1. CdHg4S5 (I-4): r²SCAN (remark: doubtful: the gap is so narrow that the bands may be crossed or inverted) computed band gap 0.13 eV
2. rocksalt ScP: GGA-PBEsol volume 18.1 Å³ per atom; vs lab value: volume 18.74 Å³/atom (diffraction)
3. MgRuRhSi (F-43m): HSE06 density of states within about 0.2 eV of the Fermi level 0.216 states/eV per atom, mean Fermi velocity 10.42 10⁵ m/s
4. B6Si (R-3m): SCAN (remark: doubtful: it includes the strain energy of another functional's geometry) formation energy 0.04 eV per atom; vs lab value: B6Si (phase not stated): formation enthalpy -122 kJ/mol
5. ZnAl3 (P-6m2): BEEF-vdW computed band gap 0.00 eV
6. MnMo3Co4 (I4/mmm): r²SCAN density of states within about 0.4 eV of the Fermi level 0.836 states/eV per atom, spin polarisation near the Fermi level 10.23 %, largest spin moment on one atom 2.855 μB
7. Ga4C3 (R-3m): GW (G0W0 from r2SCAN) computed band gap 0.98 eV
8. TaAgCu4 (F-43m): HSE06 bulk modulus 159 GPa
9. KBiTi2O6 (P4mm): GGA-PBEsol volume 12.4 Å³ per atom
10. CrCu2Pd (P4/mmm): HSE12 (remark: without LO-TO splitting) highest zone-center phonon 239 cm⁻¹
11. rutile SnO2 (P42/mnm): rigid-ion Morse (force field) lowest optical phonon at the zone centre (negative if imaginary) 171.4 cm⁻¹
12. TiSiO4 (Pnc2): HSE06 (remark: without LO-TO splitting) highest zone-center phonon 887 cm⁻¹
13. LaPdGe2Si (I4mm): HISS lowest optical phonon at the zone centre (negative if imaginary) 100.4 cm⁻¹
14. TaRhNi2 (I-4m2): MACE-MPA-0 (machine-learned potential) lowest optical phonon at the zone centre (negative if imaginary) 129.1 cm⁻¹
15. Pd3CuAu2In6 (R-3): SevenNet-l3i5 (machine-learned potential) formation energy -0.31 eV per atom
16. NiGe (P213), on the lattice of NiSi: r²SCAN mean distance to the nearest neighbour 2.340 Å, mean distance from the Ge site to its 7 nearest neighbours 2.392 Å
17. TlSrFCl2 (P21/m): HSE06+BSE binding energy of the lowest direct exciton 0.873 eV, energy of the lowest bright exciton 4.458 eV, refractive index at 589 nm with excitons 1.925
18. TaNi4Cu (F-43m): HSE06 (remark: doubtful: it includes the strain energy of another functional's geometry) formation energy -0.09 eV per atom
19. chalcostibite CuSbS2, -1.2% biaxial strain in the (100) plane: GGA-PBEsol computed smallest direct gap 0.981 eV; vs lab value: unstrained CuSbS2 (Pnma): smallest direct gap 1.45 eV (powder, diffuse reflectance)
20. Rb4SSe (P4/mmm), +0.5% biaxial strain in the (001) plane: HSE03+SOC computed smallest direct gap 2.497 eV, energy relative to the unstrained cell 0.201 meV/atom, mean in-plane stress, positive in tension 0.154 GPa
21. Mg2CoZn2In (C2/m): PET-OMat-S (machine-learned potential) volume 17.1 Å³ per atom
22. TiMo6 (R-3m): PET-OMat-S (machine-learned potential) bulk modulus 230 GPa
23. GdGaAl3 (I4mm): GGA-PBEsol volume 19.2 Å³ per atom
24. Tl2HSeBr (P21/m), +2.4% biaxial strain in the (001) plane, other dimensions held: r²SCAN lowest optical phonon at the zone centre (negative if imaginary) 16.29 cm⁻¹, mean electronic relative permittivity 5.614, long-wavelength refractive index (mean over directions) 2.369